DFT (PBE) predicts that orthorhombic OsPAs (Pmn21) (at p = 4 GPa) (remark: without LO-TO splitting) has a top optical phonon of 479 cm-1.
DFT-LDA predicts that trigonal Ge2Ga2Te5 (P-3m1) (remark: without LO-TO splitting) has a top optical phonon of 185 cm-1.
PET-OMAD-S (machine-learned potential) gives trigonal Cd6S3Se2Te (P31m) (remark: without LO-TO splitting) a top optical phonon of 264 cm-1.
MEAM (force field) predicts that α-titanium ((0001) plane strained biaxially by -1%) (remark: without LO-TO splitting) has a top optical phonon of 212 cm-1.
DFT (PBE) gives tetragonal calcium manganese sulfide (CaMnS2) (I41/amd) (remark: without LO-TO splitting) a top optical phonon of 280 cm-1.
PET-MAD-S 1.6 (machine-learned potential) gives cubic gold(I) sulfide (Pn-3m) (remark: without LO-TO splitting) a top optical phonon of 368 cm-1.
PBEsol+D3 gives cubic gallium arsenide (Fm-3m) (cell parameters taken from InAs) (remark: without LO-TO splitting) a top optical phonon of 44 cm-1. In experiments on unstrained GaAs (F-43m), the highest zone-centre phonon is 268.2 cm⁻¹ (far-infrared ellipsometry).
DFT (PBEsol) gives CsCl-type ruthenium monosilicide (Pm-3m) (uniaxial ε_[001] = -4.5%, ε_⊥ = 0) (remark: without LO-TO splitting) a top optical phonon of 280 cm-1.
GFN1-xTB (tight binding) predicts that trigonal NbMo3S4Se4 (P3m1) (remark: without LO-TO splitting) has a top optical phonon of 368 cm-1.
DFT (PBEsol) predicts that tetragonal ordered Si0.25Ge0.75 (P-4m2) (remark: without LO-TO splitting) has a top optical phonon of 392 cm-1.
DFT (PBE) gives orthorhombic cadmium mercury sulfide (Cd2HgS3) (Imm2) ((001) plane strained biaxially by -0.75%) (remark: without LO-TO splitting) a top optical phonon of 285 cm-1.
PET-MAD-S 1.6 (machine-learned potential) gives tetragonal ordered Sn0.5Ge0.25Si0.25 (P-4m2) (at p = 3 GPa) (remark: without LO-TO splitting) a top optical phonon of 348 cm-1.